LuCuZnAs2 (space group P3m1), temperature: 900, carriers: electrons, doping: 19 / r2SCAN's bands with HSE06's correction to the gap (with spin-orbit coupling) / computed band gap with spin-orbit coupling: 0.47 eV
Ag9Ir13S24 (space group P-31m, No. 162) / HSE06 / computed band gap with spin-orbit coupling: 1.79 eV / density: 8.02 g/cm³ / energy above competing phases: 36 meV/atom
AgMgBeAlTe4 (space group I-4), temperature: 300, carriers: holes, doping: 19 / r2SCAN's bands with HSE06's correction to the gap (with spin-orbit coupling) / computed band gap with spin-orbit coupling: 2.63 eV
As4BrCl4Ga4Ge2H5 (space group P3m1, No. 156), gap: HSE06, wavelength: 589, thickness: 500 / HSE06 (with r2SCAN's spin-orbit coupling added) / computed band gap with spin-orbit coupling: 1.26 eV / computed excess of the least direct gap over the band gap with spin-orbit coupling: 0.00 eV
Hf7O16Ti (space group P1, No. 1) / HSE06 / computed band gap with spin-orbit coupling: 4.74 eV
Ge2InSe (space group P3m1, No. 156) / HSE06+D3 / computed band gap with spin-orbit coupling: 0.84 eV / energy above competing phases: 11 meV/atom
Al8Bi3La5O24 (space group R3, No. 146) / HSE06 / computed band gap with spin-orbit coupling: 4.29 eV
Al6O12Te (space group C2/m, No. 12) / HSE06 / computed band gap with spin-orbit coupling: 4.11 eV / density: 4.27 g/cm³ / energy above competing phases: 43 meV/atom
N4Nb4O12TiZr3 (space group Cm, No. 8) / HSE06 / computed band gap with spin-orbit coupling: 2.45 eV / density: 4.96 g/cm³ / energy above competing phases: 58 meV/atom
BaLi4Se3 (space group R-3m, No. 166), temperature: 300, bands: hse06, carriers: holes, doping: 19 / derived from HSE06 and from r2SCAN's bands fitted to HSE06's (with spin-orbit coupling) / computed band gap with spin-orbit coupling: 3.08 eV
O38TiW18 (space group P3, No. 143) / r2SCAN+U / computed band gap with spin-orbit coupling: 1.23 eV
Cl46Ge7PdRb16 (space group I4/mmm, No. 139) / HSE06 / computed band gap with spin-orbit coupling: 2.64 eV
InS (space group P63/mmc, No. 194), gap: HSE06, wavelength: 589, thickness: 500 / HSE06 (with r2SCAN's spin-orbit coupling added) / computed band gap with spin-orbit coupling: 1.63 eV / computed excess of the least direct gap over the band gap with spin-orbit coupling: 0.00 eV [experimental value: InS (β, orthorhombic, Pnnm): band gap = 2.07 eV (indirect)]
Pb4S7 (space group C2, No. 5), temperature: 300, bands: hse06, carriers: holes, doping: 19 / derived from HSE06 and from r2SCAN's bands fitted to HSE06's (with spin-orbit coupling) / computed band gap with spin-orbit coupling: 1.23 eV
HfO12Ti5 (space group Cmmm, No. 65) / HSE06 / computed band gap with spin-orbit coupling: 3.53 eV / density: 5.27 g/cm³ / energy above competing phases: 45 meV/atom
MoO3 (space group R3), temperature: 900, carriers: electrons, doping: 19 / r2SCAN's bands with HSE06's correction to the gap (with spin-orbit coupling) / computed band gap with spin-orbit coupling: 3.36 eV [experimental value: MoO3 (orthorhombic alpha-MoO3, Pnma): band gap = 3.2 eV]
GeSi11C12 (space group P-4m2) / HSE06 / computed band gap with spin-orbit coupling: 2.14 eV
BSb (space group F-43m), temperature: 300, carriers: electrons, doping: 19 / r2SCAN's bands with HSE06's correction to the gap (with spin-orbit coupling) / computed band gap with spin-orbit coupling: 1.13 eV
GaO4Sb (space group I41md, No. 109), temperature: 300, bands: hse06, carriers: electrons, doping: 19 / derived from HSE06 and from r2SCAN's bands fitted to HSE06's (with spin-orbit coupling) / computed band gap with spin-orbit coupling: 2.84 eV
YZr5O12 (space group P1) / HSE06 / computed band gap with spin-orbit coupling: 2.26 eV
CoTe8Zn7 (space group Pmm2, No. 25) / HSE06 / computed band gap with spin-orbit coupling: 1.94 eV
Ba7Fe2KNb3O24Ti3 (space group R3m, No. 160) / r2SCAN+U / computed band gap with spin-orbit coupling: 2.29 eV
NaAu3Ga4S8 (space group Pbam) / r2SCANh / computed band gap with spin-orbit coupling: 2.50 eV / density: 5.34 g/cm³ / energy above competing phases: 27 meV/atom
Ba2GeO12Pb2Ti3 (space group R3m, No. 160) / r2SCANh / computed band gap with spin-orbit coupling: 3.40 eV / density: 7.38 g/cm³ / energy above competing phases: 46 meV/atom